Computed values

## (11-20) trigonal SrAs2O6 surface (P-31m), 7.4 Å thick film
PBEsol results
conduction band minimum below the vacuum level: 4.65 eV

## NiBiP (Pca21), (100) surface, 12.0 Å film
PBE results
remark: doubtful: it includes the strain energy of another functional's geometry
surface energy σ: 0.35 J/m2

## C (R-3m), sheet, 3 layers
PBEsol results
workfunction: 4.59 eV
experiment: C (graphene, P63/mmc): work function = 4.6 eV (monolayer)

## monoclinic Bi2ScSbS3Te3 (Cm)
PBE+D3(BJ) results
mh* (harmonic average over directions): 0.238 mₑ
mixing enthalpy with respect to Cm Bi2Sb2S3Te3 and Cm Bi2Sc2S3Te3: -15.60 meV atom⁻¹

## (110) orthorhombic TiNbSi4 surface (F222), 8.3 Å thick film
PBEsol results
mean NN distance: 2.508 Å
slab thickness d between the centres of the outermost atoms: 7.207 Å
smallest interatomic separation: 2.468 Å

## (110) L21 TiCo2Sn surface, 8.5 Å thick film
PBEsol results
total magnetic moment per atom: 0.17 Bohr magnetons per atom

## (11-20) WC-type ZrS surface, 3.5 Å thick film
PBEsol results
workfunction: 4.40 eV

## trigonal Cd3S2Se (P3m1), As_Se center (site 1 of 2), 1 out of 6
PBE results
ΔE_sub: 1.93 eV

## RbSbF6 (R-3), (11-20) surface, 11.6 Å film
PBEsol results
conduction band minimum below the vacuum level: 4.51 eV

## (10-10) hexagonal GaVC2 surface (P63mc), 5.7 Å thick film
PBE results
mean NN distance: 1.899 Å
slab thickness d between the centres of the outermost atoms: 4.887 Å
smallest interatomic separation: 1.807 Å

## trigonal ZrSnS3Se (P3m1)
HSE06 results
calculated largest Eg near the Fermi energy: 1.151 eV
calculated ε(lowest unoccupied) − ε(highest occupied): 1.151 eV

## (11-20) trigonal Al3PAs2 surface (P3m1), 4.0 Å thick film
PBE results
remark: doubtful: it includes the strain energy of another functional's geometry
surface energy σ: 0.62 J/m2